Computed values

tetragonal S4 Sn1 Ti1 [I$\bar{4}$]
functional: PET-OMAD-S (machine-learned potential)
average volume per atom: 25.7 Å³/atom

tetragonal ordered Rb$_{0.5}$K$_{0.5}$F [P4/mmm]
functional: rSCAN
average volume per atom: 20.4 Å³/atom

ScAl3N4 [Cm]
functional: PET-OMAD-S (machine-learned potential)
average volume per atom: 11.3 Å³/atom

Cs$_2$AgBiBr$_6$ double perovskite, 3 GPa
functional: PET-OMAD-S (machine-learned potential)
average volume per atom: 32.0 Å³/atom

cubic Au1 In2 [Fm$\bar{3}$m]
functional: PET-OMAD-S (machine-learned potential)
average volume per atom: 23.3 Å³/atom
experimental value: volume 22.91 Å³/atom (diffraction)

ScAlGaN3 [P3m1]
functional: DFT (PBEsol)
average volume per atom: 9.7 Å³/atom

ZnBr2 [R-3m]
functional: PET-OMAD-S+D3(BJ) (machine-learned potential)
average volume per atom: 23.3 Å³/atom
experimental value: ZnBr2 (I41/acd): volume 29.42 Å³/atom (diffraction)

dolomite CaMgC$_2$O$_6$
functional: DFT (PBE)
average volume per atom: 11.1 Å³/atom
experimental value: volume 10.67 Å³/atom (297 K, diffraction)

Tl [P63/mmc]
functional: DFT (PBEsol)
average volume per atom: 28.5 Å³/atom
experimental value: volume 28.57 Å³/atom (297 K, diffraction)

NaNCO [R3m], at 8 GPa
functional: WC
average volume per atom: 11.7 Å³/atom
experimental value: NaNCO (R3m) at ambient pressure: volume 13.93 Å³/atom (diffraction)

beta-GaN
functional: LAK
average volume per atom: 11.8 Å³/atom
experimental value: GaN (P63mc): volume 11.52 Å³/atom (diffraction)

LiMgPdSb [F-43m]
functional: r2SCAN meta-GGA
average volume per atom: 17.3 Å³/atom

BN [F-43m], +2% biaxial strain in the (110) plane
functional: PET-OMat-S (machine-learned potential)
average volume per atom: 6.2 Å³/atom
experimental value: unstrained BN (F-43m): volume 5.91 Å³/atom (diffraction)

cubic Ca1 F2 [Fm$\bar{3}$m], +1% [001] uniaxial strain
functional: r2SCAN meta-GGA
average volume per atom: 13.4 Å³/atom
experimental value: unstrained Ca1 F2 (Fm-3m): volume 13.50 Å³/atom (100 K, diffraction)

tetragonal N2 Ta1 Ti2 W1 [P4mm]
functional: r2SCAN+SOC
average volume per atom: 12.3 Å³/atom

2H-Si, (10$\bar{1}$0) plane strained biaxially by -1.5%
functional: modified Tersoff (force field)
average volume per atom: 19.6 Å³/atom
experimental value: unstrained Si (Fd-3m): volume 20.02 Å³/atom (298 K, diffraction)

cubic Nb1 Ti1 [Pm$\bar{3}$m]
functional: r2SCAN meta-GGA
average volume per atom: 17.3 Å³/atom

rhombohedral As1 C1 Ti2 [R$\bar{3}$m]
functional: DFT (PBEsol)
average volume per atom: 13.1 Å³/atom

zinc-blende ZnSe, (001) plane strained biaxially by -1%
functional: MACE-MPA-0 (machine-learned potential)
average volume per atom: 23.5 Å³/atom
experimental value: unstrained ZnSe (F-43m): volume 22.76 Å³/atom (diffraction)

trigonal Al3 N1 P2 [P3m1]
functional: DFT (PBEsol)
average volume per atom: 16.8 Å³/atom

Al4NAs3 [I-42m]
functional: PET-OMAD-S (machine-learned potential)
average volume per atom: 18.9 Å³/atom

PtRu2 [P-3m1]
functional: MACE-MPA-0 (machine-learned potential)
average volume per atom: 14.5 Å³/atom

AlB2P2As [I-4m2]
functional: r2SCAN+D4
average volume per atom: 14.9 Å³/atom

NaCl-type LuS, (001) plane strained biaxially by +0.75%
functional: DFT (PBE)
average volume per atom: 19.8 Å³/atom
experimental value: unstrained LuS (Fm-3m): volume 19.12 Å³/atom (diffraction)